crystal & space group & observed & method & remark & result \\
\hline
C7H8BiBr3Te & P21/c & - & r²SCAN+rVV10 & - & mean Bader basin volume (Bi) 23.5 Å³; mean Bader basin volume (C) 11.7 Å³; mean Bader basin volume (H) 6.3 Å³; mean Bader basin volume (Te) 35.8 Å³; mean Bader basin volume (Br) 39.8 Å³ \\
Sc$_{2}$CoGaC & P4/mmm & - & r2SCAN & metallic, and in good metals electrons carry most of the heat & bulk over shear modulus 1.55; longitudinal sound speed 6.65 km/s; transverse sound speed 3.92 km/s; mean sound speed 4.34 km/s; Debye temperature 522 K; minimum lattice thermal conductivity 1.3 W/(m K) \\
Mn$_{2}$Ni$_{9}$Zn & P4/mmm & - & r2SCAN & - & states at the Fermi level per eV per atom of its element (Mn 3d) 0.25; states at the Fermi level per eV per atom of its element (Ni 3d) 0.53; states at the Fermi level per eV per atom of its element (Zn 3d) 0.020 \\
Ca$_{4}$As$_{2}$N & I4/mmm & - & r2SCAN & - & elastic constant (C11) 119 GPa; elastic constant (C12) 21.2 GPa; elastic constant (C13) 32.2 GPa; elastic constant (C33) 114 GPa; elastic constant (C44) 29.6 GPa; elastic constant (C66) 34.6 GPa \\
Bi$_{2}$CuO$_{4}$ (copper bismuth oxide) & I4cm & Bi2CuO4 (P4/ncc): ordered moment = 0.85 μB (for Cu, by neutron diffraction) & r²SCAN+U & - & largest spin moment within a sphere 0.64 μB; mean spin splitting in the top 1 eV of filled states 0.004 eV; mean spin splitting in the bottom 1 eV of empty states 0.002 eV; best other order less best altermagnet 2.2 meV per magnetic atom \\
Mg$_{2}$TlIn & R-3m & - & r2SCAN & - & electrons per atom (filled shells, Tl 6s) 1.6; band centre from the Fermi level (filled shells, Tl 6s) -6.40 eV; electrons per atom (filled shells, Tl 6p) 2.6; band centre from the Fermi level (filled shells, Tl 6p) -2.68 eV; electrons per atom (filled shells, In 5s) 1.5; band centre from the Fermi level (filled shells, In 5s) -5.14 eV \\
V$_{2}$PdN & R3m & - & r2SCAN & - & permittivity at 633 nm (ε1) -5.5; permittivity at 633 nm (ε2) 30 \\
Ca$_{2}$Ag$_{5}$Al$_{4}$ & Fmmm & - & r2SCAN & - & absorption of a small sphere in water (400 to 700 nm) 25 μm²/μm³; absorption of a small sphere in water (700 to 1350 nm) 4.5 μm²/μm³ \\
Ag8Zn & I4/mmm & - & r2SCAN & metallic, and in good metals electrons carry most of the heat & bulk over shear modulus 3.67; longitudinal sound speed 3.76 km/s; transverse sound speed 1.68 km/s; mean sound speed 1.90 km/s; Debye temperature 220 K; minimum lattice thermal conductivity 0.60 W/(m K) \\
Ca$_{2}$Co$_{5}$Si$_{4}$ & Fmmm & - & r2SCAN & - & formation energy -0.41 eV per atom \\
BiMnWO6 & Cc & - & r²SCAN+U & - & volume 13.1 Å³ per atom \\
LaNi$_{2}$Al$_{3}$ & Cmcm & - & r2SCAN & - & elastic constant (C44) 68.8 GPa; elastic constant (C55) 67.7 GPa; elastic constant (C66) 51.9 GPa \\
K2AsTe2 & Pnma & - & r²SCAN+rVV10 & - & hole mass (along b) 0.27 m_e; hole mass (along a) 2.9 m_e; hole mass (along c) 3.2 m_e \\
Rb2TlIrO4 & I-4m2 & - & r2SCAN & - & magnetisation 0.15 T \\
Ag$_{8}$In$_{2}$Al & C2/m & - & r2SCAN & - & formation energy -0.02 eV per atom \\
Nb$_{2}$RuTe$_{4}$ & C2/m & - & r2SCAN & - & interband ε2 (0.5 eV) 37; interband ε2 (0.75 eV) 29; interband ε2 (1 eV) 20; interband ε2 (1.25 eV) 16; interband ε2 (1.5 eV) 15; interband ε2 (2 eV) 14 \\